[DFT (r2SCAN)] scheelite-type strontium molybdate, biaxially strained by -0.75% in the (001) plane (remark: without LO-TO splitting): top zone-centre optical mode = 906 1/cm; vs expt.: unstrained SrMoO4 (I41/a): highest zone-centre phonon = 887 cm⁻¹ (powder, Raman)
[SevenNet-l3i5 (machine-learned potential)] SrMgBiH in P4/nmm (remark: without LO-TO splitting): top zone-centre optical mode = 819 1/cm